Calculated properties

PBE+D3(BJ) predicts that Mo4S3Te5 (No. 6) (+1.5% biaxial strain in the (001) plane) has a volume of 21.9 Å³/atom.
PW91 predicts that Ti2Pt2GeSi (No. 115) has a volume of 17.6 Å³/atom.
PET-OMat-S (machine-learned potential) predicts that Ti5Te4 (No. 87) has a volume of 21.8 Å³/atom. In the lab, it shows a volume of 21.65 Å³/atom (diffraction).
EAM (force field) gives W7Co (Im-3m) a volume of 15.6 Å³/atom.